According to HSE06, SnWO4 (P213) has a ΔEf of -1.84 eV/atom. In experiments on SnWO4 (phase not stated), the formation enthalpy is -1163 kJ/mol (298 K).
According to r²SCAN, CuTaO3 (R-3, No. 148) has a ΔEf of -2.17 eV/atom.
According to r2SCAN+rVV10, PbBi14TcAs8S12 (Cm, No. 8) has a rigidity modulus of 25 GPa and a Young's modulus E of 63 GPa.
At the r2SCAN+rVV10, against HSE06's band edges level, a P-on-S substitution (P(S)) in ordered CdTe0.25Se0.25S0.5 (I-42m, No. 121) shows a distance of the deepest charge transition level from the closer band edge of 0.68 eV and a dopant acceptor ionisation energy from the valence-band edge of 0.68 eV.
According to r2SCAN+rVV10, TaMoFeCoSi2 (Pmn21, No. 31) has a calculated band gap of 0.00 eV.
At the r²SCAN level, Ba2CaO3 (P-3m1, No. 164) shows a volume per atom of 18.6 Å³/atom.
According to r²SCAN, Fe7Ge4 (Cmcm, No. 63) (remark: the magnetic order is undecided) has a magnetization M of 1.14 μB/atom.
At the HSE06 level, ordered Sn0.5Ge0.5O2 (P21/c, No. 14) shows a calculated Eg (direct) of 3.05 eV and a calculated Eg (with SOC) of 3.05 eV.
At the r²SCAN level, a BeSiB2P4(116) slab (I-4, No. 82) (remark: may be polar) shows a surface formation energy of 1.59 J m⁻².
According to r²SCAN, a HfTiCN(110) slab (P4/nmm, No. 129) (slab: large) has a hydrogen adsorption energy calculated with the r²SCAN functional of -0.04 eV.
At the r2SCAN+rVV10 level, MnVW4Se12 (P-6, No. 174) shows a maximum local magnetic moment of 2.51 Bohr magnetons and a Js of 0.00 T.
According to r²SCAN, Ti4Ni5Sb5 (I-4, No. 82) has a ΔEf of -0.62 eV/atom.
According to the study of doping limits (r2SCAN, against HSE06's band edges), CuAl3TeS4 (C2, No. 5) has a p-type Fermi level limit above Ev of 0.65 eV, an n-type pinning energy below the CBM of 1.05 eV and a lower of the n-type and p-type doping limits of 0.65 eV.
At the r²SCAN level, Pt3Ti2Ta2O12 (Pn-3, No. 201) shows a crystallographic density Dx of 9.48 g/cm3, a decomposition energy ΔEd (compound minus competing phases) of 178 meV/atom and an atomisation energy per atom of 6.19 eV/atom.
At the r²SCAN level, RbHf4N5 (R-3m, No. 166) shows a degree of elongation of the equilibrium particle shape of 1.
According to r²SCAN, Cr3Fe (P4/mmm) has a crystallographic density Dx of 7.10 g/cm3, a decomposition energy ΔEd (compound minus competing phases) of 241 meV/atom, an atomisation energy per atom of 3.54 eV/atom and a Fermi-level density of states of 0.28 per eV per atom.
According to a learned potential, on slabs that it relaxed and DFT didn't, CaCu2O4 (Ccce, No. 68) has a mean surface energy γ of the equilibrium morphology (slabs relaxed by ML force field, not by DFT) of 0.68 J m⁻², a percentage area of the dominant form in the equilibrium habit, from slabs optimised with a machine-learned interatomic potential and not DFT of 77 %, a flatness of the equilibrium crystal shape from slabs relaxed with a machine-learning potential rather than DFT of 1.56, an elongation of the equilibrium crystal shape from slabs relaxed with a machine-learned potential rather than DFT of 1.55 and a Wulff shape sphericity (MLIP-relaxed slabs, no DFT relaxation) of 0.76.
At the r²SCAN level, LiSrCaAlSbSe2 (R-3m) shows a volume per atom of 26.5 Å³/atom.
At the HSE06 level, TlMgHgNbO6 (R3, No. 146) shows a calculated Eg (direct) of 2.56 eV and a calculated Eg (with SOC) of 2.51 eV.
According to r2SCAN+rVV10, Rb2KVSe3S (Pnma, No. 62) has a ΔEf of -1.30 eV/atom.
At the the study of a defect (r2SCAN+rVV10, against HSE06's band edges, with one trapped carrier's self-interaction removed) level, a N-on-O substitution (N(O)) in PTO (R-3, No. 148) shows a defect formation energy at mid-gap under the most favorable growth conditions of 2.43 eV.
At the HSE06 level, tungsten(VI) oxide (Pbcm, No. 57) shows a ΔEf of -2.12 eV/atom. In experiments on WO3 (P21/c), the formation enthalpy is -841 kJ/mol (298 K).
At the r2SCAN+rVV10 level, GeS2 (P42/nmc) shows a ΔEf of -0.38 eV/atom. In the lab, GeS2 (P21/c) shows a formation enthalpy of -125 kJ/mol, or -0.431 eV per atom (at 298 K, by fluorine bomb calorimetry).
At the a hybrid's calculation of manganese's light (HSE06 ΔSCF on r2SCAN+U's structure, scaled to measurement) level, strontium hexafluorotitanate (P42/mcm, No. 132) (ion: Mn2+, site: Sr) shows a luminescence energy of divalent manganese of 2.55 eV.
According to r2SCAN+rVV10, Bi2Se (P-3m1, No. 164) has a crystallographic density Dx of 8.60 g/cm3, a decomposition energy ΔEd (compound minus competing phases) of 19 meV/atom, an atomisation energy per atom of 2.82 eV/atom and a Fermi-level density of states of 0.10 per eV per atom.
At the HSE06 level, silver tungsten sulfide (I-42m, No. 121) shows a volume per atom of 28.7 Å³/atom.
At the r2SCANh level, ZnB6N6 (P-62m, No. 189) shows a magnetization M of 0.00 μB/atom.
According to r2SCANh, Li2MnTiO4 (P4122, No. 91) has a calculated band gap of 2.62 eV.
According to LDA, Sc18Hf4Zn41 (P3, No. 143) (compare: mixture) has a volume V calculated within the local density approximation (LDA) of 16.05 Å³/atom and a LDA formation energy of -0.361 eV/atom.
According to QSGW with the vertex, BaAg2SiSe4 (I222) has a QP energy gap at the vertex-corrected QSGW level of 1.69 eV and a minimum direct band gap from QSGW with vertex corrections of 2.07 eV. As measured, BaAg2SiSe4 (tetragonal, I-42m) has a band gap of 1.83 eV.
At the r²SCAN level, NaMoO2 (R-3m, No. 166) shows a magnetization M of 0.00 μB/atom.
At the r²SCAN level, Sr6Mo5O20(AsO4) (P-1, No. 2) shows a volume per atom of 14.5 Å³/atom.